## chromium nickel arsenide CrNiAs [P-62m, hexagonal], +6.75% [11-20]/[1-100] shear strain
PBE results
net spin moment: 0.93 μ_B/atom
expt.: unstrained CrNiAs (P-62m): saturation moment per atom = 0.3713 μB (powder, 4.2 K, SQUID magnetometry)

## GaAlNSb [P3m1, trigonal]
PET-OMat-S (machine-learned potential) results
V/N: 19.5 Å3/atom

## SrZnAsI [Pmm2, orthorhombic]
PBEsol results
V/N: 37.1 Å3/atom

## NbSiC2 [P3m1, trigonal]
r²SCAN results
remark: doubtful: it includes the strain energy of another functional's geometry
enthalpy of formation: -0.08 eV atom⁻¹

## HfTiNbN3 [P-3m1], +3% uniaxial strain along [0001], other dimensions held
r²SCAN results
computed bandgap energy: 0.00 eV

## rock-salt indium nitride [Fm-3m, cubic]
PBE results
V/N: 13.0 Å3/atom
expt.: InN (P63mc): volume = 15.39 Å³/atom (diffraction)

## HfO2 [C2/m]
PBEsol results
V/N: 14.2 Å3/atom
expt.: HfO2 (P21/c): volume = 11.53 Å³/atom (diffraction)

## BaPbO2S [P4/mmm, tetragonal]
MACE-MPA-0 (machine-learned potential) results
V/N: 20.5 Å3/atom

## SrPbZr2O6 [Pmm2]
LDA results
enthalpy of formation: -3.25 eV atom⁻¹

## hexagonal pentavanadium trisilicide
RPBE results
spin polarisation in the vicinity of the Fermi level: 2.34 %
largest local spin magnetic moment μ_spin: 0.465 μB

## W3CoGe2Si6 [C2/m, monoclinic]
PBE results
enthalpy of formation: -0.12 eV atom⁻¹

## Ga2ScInO6 [R3]
PET-OMat-S (machine-learned potential) results
V/N: 11.3 Å3/atom

## AlNbO2 [R-3m]
PBEsol results
Fermi-surface average of vF: 2.998 10⁵ m/s

## RuPd2NiGe4 [Pm]
MACE-MPA-0 (machine-learned potential) results
incompressibility: 123 GPa

## Bi4SSe5, free-standing 2D crystal
PBE results
valence band maximum below the vacuum level: 5.98 eV

## Y2Hf2O5Se2 [I4/mmm, tetragonal], pressure: 4 GPa
r²SCAN results
computed bandgap energy: 2.56 eV